First-principles data

MgTl2SiSe4 (I-42m, No. 121) | DSH | calculated max. energy gap near E_F 1.442 eV | calculated highest occupied to lowest unoccupied eigenvalue gap 1.442 eV
CaMnOS (Cmc21), neutral S vacancy, 32-atom cell | DD-r2SCANH (remark: not the ground state) | calculated max. energy gap near E_F 2.489 eV | calculated highest occupied to lowest unoccupied eigenvalue gap 2.489 eV | total spin magnetic moment of the cell 40 μB | maximum site-projected spin moment 4.236 μB
tantala (Cmmm, No. 65), Zr_Ta center, sublattice concentration 1/8 | DFT (r2SCAN) | calculated max. energy gap near E_F 2.815 eV | calculated highest occupied to lowest unoccupied eigenvalue gap 0.000 eV; vs expt.: Ta2O5 (phase not stated): band gap 4.0 eV (n-type)
InGaZnO4 (R3m), Li substituting for Ga, 1 in 7 | r2SCAN0 | calculated max. energy gap near E_F 2.481 eV | calculated highest occupied to lowest unoccupied eigenvalue gap 0.978 eV | total spin magnetic moment of the cell 2 μB | maximum site-projected spin moment 0.431 μB; vs expt.: undoped InGaZnO4 (R-3m): band gap 3.27 eV (powder, optical gap)
CdHg2Te3 (Cc, No. 9) | hybrid DFT (HSE06) | calculated max. energy gap near E_F 0.417 eV | calculated highest occupied to lowest unoccupied eigenvalue gap 0.417 eV
bismuth tantalate (P-1, No. 2) | hybrid DFT (HSE06) | calculated max. energy gap near E_F 4.252 eV | calculated highest occupied to lowest unoccupied eigenvalue gap 4.252 eV; vs expt.: band gap 3.06 eV (powder, UV-vis diffuse reflectance)
Rb2SiH5F (I4mm, No. 107), V_H[0] center (site 1 of 2), periodic cell with 36 atoms | hybrid DFT (HSE06) | calculated max. energy gap near E_F 1.849 eV | calculated highest occupied to lowest unoccupied eigenvalue gap 1.754 eV | total spin magnetic moment of the cell 1 μB | maximum site-projected spin moment 0.132 μB
Zr3Pt4Sb4 (I-42m, No. 121) | rev-vdW-DF2 | calculated max. energy gap near E_F 0.984 eV | calculated highest occupied to lowest unoccupied eigenvalue gap 0.984 eV
La2ZrTiO7 (Imma, No. 74), La_Ti[0] center, periodic cell with 44 atoms | r2SCAN+rVV10 | calculated max. energy gap near E_F 3.249 eV | calculated highest occupied to lowest unoccupied eigenvalue gap 0.071 eV
Mg3Al2Se6 (R3, No. 146), Al_Mg[0] center, periodic cell with 33 atoms | DFT (LDA) (remark: doubtful: the moment doesn't fit the electron count, so bands are partly filled on this k-mesh) | calculated max. energy gap near E_F 1.641 eV | calculated highest occupied to lowest unoccupied eigenvalue gap 0.000 eV
SrCu2O2 (I41/amd, No. 141), Cd_Cu center, 25% Cd doping | optB88-vdW | calculated max. energy gap near E_F 0.506 eV | calculated highest occupied to lowest unoccupied eigenvalue gap 0.000 eV; vs expt.: undoped SrCu2O2 (I41/amd): band gap 3.3 eV (298 K)
MgMnBi2S4Cl2 (C2/m, No. 12), H_i[0] center, periodic cell with 30 atoms | DFT (LDA) (remark: not the ground state) | calculated max. energy gap near E_F 0.745 eV | calculated highest occupied to lowest unoccupied eigenvalue gap 0.745 eV
chalcopyrite copper aluminum ditelluride | hybrid DFT (HSE06) | calculated max. energy gap near E_F 2.173 eV | calculated highest occupied to lowest unoccupied eigenvalue gap 2.173 eV; vs expt.: band gap 2.06 eV (chalcopyrite, 300 K)
CdSbO3 (R3, No. 146), V_Cd[0] center (site 2 of 2), periodic cell with 30 atoms | DFT (r2SCAN) | calculated max. energy gap near E_F 0.400 eV | calculated highest occupied to lowest unoccupied eigenvalue gap 0.000 eV
double perovskite LiLa2MoO6 | hybrid DFT (HSE06) (remark: doubtful: the cell may not be fully relaxed) | calculated max. energy gap near E_F 2.170 eV | calculated highest occupied to lowest unoccupied eigenvalue gap 1.523 eV
Cs2RbAlCl6 (Fm-3m, No. 225) | hybrid DFT (HSE06) | calculated max. energy gap near E_F 5.991 eV | calculated highest occupied to lowest unoccupied eigenvalue gap 5.991 eV
silicon (P21/m, No. 11) | DFT (r2SCAN) | calculated max. energy gap near E_F 0.991 eV | calculated highest occupied to lowest unoccupied eigenvalue gap 0.991 eV; vs expt.: Si (Fd-3m): band gap 1.17 eV (indirect)
CaH2O2 (P-3m1, No. 164), V_Ca[0] center, periodic cell with 45 atoms | DFT (r2SCAN) | calculated max. energy gap near E_F 4.837 eV | calculated highest occupied to lowest unoccupied eigenvalue gap 0.028 eV
barium hafnium sulfide (R-3c, No. 167) | hybrid DFT (HSE06) | calculated max. energy gap near E_F 1.983 eV | calculated highest occupied to lowest unoccupied eigenvalue gap 1.983 eV
LaH2Cl, neutral H vacancy (6-fold site) in a sheet, 72-atom cell | hybrid DFT (HSE06) | calculated max. energy gap near E_F 1.699 eV | calculated highest occupied to lowest unoccupied eigenvalue gap 1.295 eV | total spin magnetic moment of the cell 1 μB | maximum site-projected spin moment 0.054 μB
InAl6P4As3 (R3m) | r2SCAN+rVV10 | calculated max. energy gap near E_F 1.463 eV | calculated highest occupied to lowest unoccupied eigenvalue gap 1.463 eV
Sc7AlN8 (P2/m, No. 10), As_N center (site 3 of 4), sublattice concentration 1/16 | hybrid DFT (HSE06) | calculated max. energy gap near E_F 0.554 eV | calculated highest occupied to lowest unoccupied eigenvalue gap 0.554 eV
Ge5Si7 (Pmm2, No. 25) | hybrid DFT (HSE06) | calculated max. energy gap near E_F 0.984 eV | calculated highest occupied to lowest unoccupied eigenvalue gap 0.984 eV
CsCeCdSe3 (Cmcm), Rb substituting for Cs, 1 in 6 | HSE12s (remark: doubtful) | calculated max. energy gap near E_F 3.091 eV | calculated highest occupied to lowest unoccupied eigenvalue gap 3.091 eV; vs expt.: undoped CsCeCdSe3 (orthorhombic, Cmcm): band gap 2.4 eV
alpha-zinc phosphide (P42/nmc, No. 137), Br_P center (site 1 of 3), sublattice concentration 1/16 | DFT (r2SCAN) | calculated max. energy gap near E_F 0.518 eV | calculated highest occupied to lowest unoccupied eigenvalue gap 0.000 eV; vs expt.: undoped Zn3P2 (P42/nmc): band gap 1.51 eV (300 K)
Hf3SnO8 (P2), In substituting for Hf (site 1 of 3), 1 in 6 | DFT-PBEsol | calculated max. energy gap near E_F 3.562 eV | calculated highest occupied to lowest unoccupied eigenvalue gap 0.000 eV
AgHgSBr (Pmma, No. 51), P_S center, sublattice concentration 1/8 | DFT (r2SCAN) | calculated max. energy gap near E_F 1.345 eV | calculated highest occupied to lowest unoccupied eigenvalue gap 0.000 eV
GaAl6As7 (R3, No. 146), Se_As center (site 1 of 3), sublattice concentration 1/28 | hybrid DFT (HSE06) | calculated max. energy gap near E_F 2.023 eV | calculated highest occupied to lowest unoccupied eigenvalue gap 0.000 eV
cadmium oxide (P63mc, No. 186), V_O[0] center (site 2 of 2), periodic cell with 32 atoms | hybrid DFT (HSE06) | calculated max. energy gap near E_F 1.024 eV | calculated highest occupied to lowest unoccupied eigenvalue gap 1.024 eV; vs expt.: undoped CdO (Fm-3m): optical gap 2.5 eV
YS2 (C2/m), Zr substituting for Y, 1 in 8 | OFR2 | calculated max. energy gap near E_F 1.544 eV | calculated highest occupied to lowest unoccupied eigenvalue gap 0.000 eV
Zn3Ga2Se6 (R3, No. 146), In_Zn center, sublattice concentration 1/9 | AM05 | calculated max. energy gap near E_F 1.056 eV | calculated highest occupied to lowest unoccupied eigenvalue gap 0.000 eV
Zn5S2SeTe2 (Cm), neutral S vacancy (site 1 of 2), 30-atom cell | DFT (r2SCAN) | calculated max. energy gap near E_F 1.920 eV | calculated highest occupied to lowest unoccupied eigenvalue gap 1.920 eV